Simulation summary

We ran HSE06 on KSnP (P63/mmc) and found that its calculated electronic band gap is 0.00 eV.
When LaIrSi3 (I4mm) ((001) in-plane biaxial strain of +2%) is calculated with PW91, the N(E) within ~0.2 eV of EF is 0.347 states/eV per atom, the strain energy Es is 9.511 meV per atom and the mean in-plane normal stress in the tension-positive convention is 3.932 GPa.
Measurements on Li3Sb (Fm-3m) find a smallest direct gap of 3.1 eV (film, optical). When Li3Sb (Fm-3m) (+1.6% uniaxial strain along [110]) is calculated with GW (G0W0@PBE), the calculated lowest direct band-gap energy E_dir is 3.243 eV.
When Hf2InC MAX phase (P63/mmc) is calculated with PBEsol, the average volume per atom is 17.2 Å³/atom.
When InN (P63mc) is measured, the bulk modulus is 139 GPa (wurtzite, from measured elastic constants). We ran PBEsol on InN and found that its B0 is 136 GPa.
We ran revPBE on AgCuSn (F-43m) and found that its lowest zone-centre optic mode frequency (negative when imaginary) is 108.7 cm^-1.
As measured, Ir (Fm-3m) has a volume of 14.15 Å³/atom (diffraction). We ran PW91 on Ir and found that its average volume per atom is 14.5 Å³/atom.
When MgZnSe2 (P3m1) is calculated with PBEsol, the C13 is 37.20 GPa, the C33 is 95.70 GPa, the C44 is 15.45 GPa, the Poisson's ratio (Voigt–Reuss–Hill average) is 0.344, the polycrystalline P-wave velocity is 4.362 km/s and the polycrystalline shear wave velocity is 2.125 km/s.
When Ru2CuNi (P3m1) is calculated with MACE-MPA-0 (machine-learned potential), the C44 is 84.26 GPa, the Poisson's ratio (Voigt–Reuss–Hill average) is 0.292, the polycrystalline P-wave velocity is 5.729 km/s, the polycrystalline shear wave velocity is 3.104 km/s and the Debye temperature ΘD from the average sound velocity is 440.5 K.
When BaSrMg4Sb4 (C2/m) is calculated with PBEsol, the B0 is 40 GPa.
We ran PBEsol on HgBeS2 (R3m) (remark: without LO-TO splitting) and found that its top zone-centre optical mode is 588 cm^-1.
When ZrTi2NbN4 (P4mm) is calculated with r²SCAN, the calculated electronic band gap is 0.00 eV.
In experiments on LiI (Fm-3m), the bulk modulus is 18.8 GPa (NaCl type, mean cation polyhedral modulus, equals crystal's by symmetry). We ran PBE on LiI (Fm-3m) and found that its B0 is 20 GPa.
When AgInO2 (3-layer polytype, R-3m) at ambient pressure is measured, a = 3.276, c = 18.875 Å (powder X-ray diffraction). We ran PBEsol on 3R-AgInO2 (20 GPa) and found that its cell length a is 3.098 Å, its length of lattice vector c is 18.59 Å, its ρ is 8.209 g/cm³, its average nearest-neighbour interatomic distance is 2.019 Å, its distance from silver to the closest atom in its first coordination shell is 1.990 Å and its distance from Ag to its farthest first-shell neighbor is 1.990 Å.
Measurements on PtS (P42/mmc) find a formation enthalpy of -83.7 kJ/mol (powder, 298 K). We ran SCAN on PtS (P42/mmc) and found that its formation enthalpy is -0.59 eV/atom.
In experiments on OsSe2 (Pa-3), the volume is 17.52 Å³/atom (diffraction). When pyrite-type OsSe2 is calculated with PBE, the average volume per atom is 18.0 Å³/atom.
When Ti3CdC (Pm-3m) is calculated with LDA, the lowest zone-centre optic mode frequency (negative when imaginary) is 163.7 cm^-1.
We ran GW (G0W0@PBEsol) on calcite-type ScBO3 and found that its calculated lowest direct band-gap energy E_dir is 7.066 eV.
We ran PBE on MgZnO2 (P-4m2) (ε_biax = +1.6% in the (100) plane, all other strains zero) and found that its directional harmonic mean hole mass ⟨1/mh*⟩⁻¹ is 0.784 m0, its strain energy Es is 4.955 meV per atom and its mean in-plane normal stress in the tension-positive convention is 4.250 GPa.
We ran PBEsol on Ba2Mg4BiAs3 (Cm) and found that its B0 is 45 GPa.
We ran PBEsol on CsAu (Pm-3m) ((110) in-plane biaxial strain of -1.2%) (remark: doubtful) and found that its electron effective mass is 0.21 m0.
When ScY2GaN4 (R-3m) is calculated with PBEsol, the ρ is 5.899 g/cm³, the average nearest-neighbour interatomic distance is 2.277 Å, the cell length a is 3.291 Å, the length of lattice vector c is 31.38 Å and the mean distance between the yttrium site and the 6 closest atoms is 2.362 Å.
We ran HSE06+D3(BJ) on InAl3As4 (P-43m) and found that its calculated electronic band gap is 2.19 eV.
Experimentally, ScS (Fm-3m) has a density of 3.59 g/cm³ (pycnometry) and a = 5.192 Å (NaCl type). When rock-salt ScS (Fm-3m) is calculated with PBEsol, the ρ is 3.751 g/cm³, the average nearest-neighbour interatomic distance is 2.574 Å, the cell length a is 5.148 Å and the mean distance between the sulfur site and the 6 closest atoms is 2.574 Å.